Computed values

We ran HSE06+D3 on ordered Sn0.8Ge0.2S0.8Se1.2 in P3m1, no. 156 and found that its computed electronic band gap is 0.7 eV.
When ZrTe5 in Cmcm, no. 63 (+0.75% [001] uniaxial strain) is calculated with SCAN+rVV10, the computed electronic band gap is 0.0 eV. In experiments on unstrained ZrTe5 (orthorhombic Cmcm), the band gap is 0.01 eV (single crystal, 2 K, magneto-optical transmission).
We ran TASK on RbNa2Cu3P2 in R-3m and found that its computed electronic band gap is 0.9 eV.
We ran r2SCAN on Hf2SnV2Se10 in P-3m1, no. 164 and found that its computed electronic band gap is 0.0 eV.